Simulation summary

crystal & space group & case & method & result & experimental value \\
\hline
tetragonal Li₂CdSiTe₄ & No. 121 & - & B3LYP & calculated smallest direct gap 2.439 eV & - \\
wurtzite zinc telluride & No. 186 & +2% axial strain along [112̄0] at fixed cross-section & DFT-HSE06 & calculated smallest direct gap 2.056 eV; hole mass (harmonic mean over directions) 0.313 m_e; energy relative to the unstrained cell 2.287 meV/atom; uniaxial stress, positive in tension 1.551 GPa & ZnTe (P63mc): band gap = 2.3 eV (nanostructure, micro-photoluminescence of single nanowires at room temperature); unstrained ZnTe (zincblende, F-43m): hole mass = 0.65 m_e \\